S(0.25 ML)/Ru(0001) by GGA-PBEsol (remark: the added element's arrangement is assumed) → E_vac − EF 5.17 eV
Al (Fm-3m), (465) surface, unreconstructed, vicinal to (111) by LDA on rescaled PBEsol geometries (remark: not checked against measurements) → E_vac − EF 4.27 eV; vs lab value: Al (Fm-3m): work function 4.25 eV (approximate value)
Mo₃Al(210) slab (Pm3̄n, cubic), outer planes as cut: AlMo4/Mo/Al/Mo at depths of 0.0/0.6/1.1/1.7 Å by r²SCAN+rVV10//rev-vdW-DF2 (remark: not checked against measurements) → E_vac − EF 4.56 eV
Ni₂Al₃(101̄0) slab (P3̄m1, trigonal), outer planes as cut: AlNi/Al/AlNi/AlNi at depths of 0.0/1.2/2.3/3.5 Å, axes: 4.0 × 4.0 × 4.9 Å by r²SCAN+rVV10//rev-vdW-DF2 (remark: not checked against measurements) → E_vac − EF 4.70 eV
molybdenum (Im3̄m, cubic), (5 5 2̄) facet, stepped surface with (110) terraces, unreconstructed by GGA-PBEsol (remark: not checked against measurements) → E_vac − EF 4.22 eV
nickel monoaluminide(110) slab (Pm3̄m, cubic) by rev-vdW-DF2 (remark: not checked against measurements) → E_vac − EF 4.90 eV; vs lab value: work function 4.8 eV (single crystal, (110) face)
tungsten disilicide(211) slab (I4/mmm, tetragonal), outer planes as cut: W/Si/Si/W at depths of 0.0/0.5/0.9/1.4 Å, axes: 3.2 × 3.2 × 7.9 Å by r²SCAN+rVV10//rev-vdW-DF2 (remark: not checked against measurements) → E_vac − EF 3.85 eV; vs lab value: WSi2 (I4/mmm): work function 4.62 eV
titanium trialuminide(110) slab (I4/mmm, tetragonal), outer planes as cut: Al2/AlTi/Al2/AlTi at depths of 0.0/1.4/2.7/4.1 Å, axes: 3.8 × 3.8 × 8.6 Å by optB88-vdW//rev-vdW-DF2 (remark: not checked against measurements) → E_vac − EF 4.30 eV
trimolybdenum silicide(210) slab (Pm3̄n, cubic), outer planes as cut: Mo/Mo4Si/Mo/Si at depths of 0.0/0.5/1.1/1.6 Å by RPBE//rev-vdW-DF2 (remark: not checked against measurements) → E_vac − EF 4.18 eV
Al3Sc, (112) surface, L12 structure, unreconstructed, vicinal to (111), second lowest-energy edge termination in PBEsol at midway chemical potentials, whose least coordinated atom is Al with 7 neighbours, with 0.33 fewer Sc atoms per period than the crystal and its terraces would have by RPBE on rescaled PBEsol geometries (remark: not checked against measurements) → E_vac − EF 4.01 eV
nickel monosilicide(102) slab (Pnma, orthorhombic), outer planes as cut: Ni/Ni/Si/Ni at depths of 0.0/0.6/1.2/1.3 Å, axes: 5.2 × 3.4 × 5.6 Å by r²SCAN+rVV10//rev-vdW-DF2 (remark: not checked against measurements) → E_vac − EF 4.17 eV; vs lab value: NiSi (Pnma): work function 4.7 eV
Mo-alloyed W(110), with a top-layer Mo fraction of 0.25 by r²SCAN+rVV10 (remark: the added element's arrangement is assumed) → E_vac − EF 4.90 eV
titanium monosilicide(201) slab (Pnma, orthorhombic), outer planes as cut: Ti/Ti/TiSi/Si at depths of 0.0/0.1/0.7/1.3 Å, axes: 6.5 × 3.6 × 5.0 Å by rev-vdW-DF2 (remark: not checked against measurements) → E_vac − EF 3.67 eV
cobalt monosilicide(310) slab (P2₁3, cubic), outer planes as cut: Co/Si/Si/Co at depths of 0.0/0.1/0.3/0.5 Å by optB88-vdW//rev-vdW-DF2 (remark: not checked against measurements) → E_vac − EF 4.95 eV; vs lab value: CoSi (P213): work function 4.87 eV (polycrystal)
Sn-alloyed Cu(100), with a top-layer Sn fraction of 0.25 by r²SCAN+rVV10 (remark: the added element's arrangement is assumed) → E_vac − EF 4.59 eV
rhodium(553) slab (Fm3̄m, cubic), stepped surface with (111) terraces, unreconstructed by r²SCAN+rVV10 on rescaled PBEsol geometries (remark: not checked against measurements; run without spin, though a magnetic state lies lower) → E_vac − EF 4.95 eV; vs lab value: Rh (Fm-3m): work function 4.6 eV (photoelectric)